langbeinite-type K2Zn2Be3F12: theory against experiment

Volume. Calculations give 12.84 Å³/atom with DFT (r2SCAN). Experiment gives 12.89 Å³/atom (diffraction).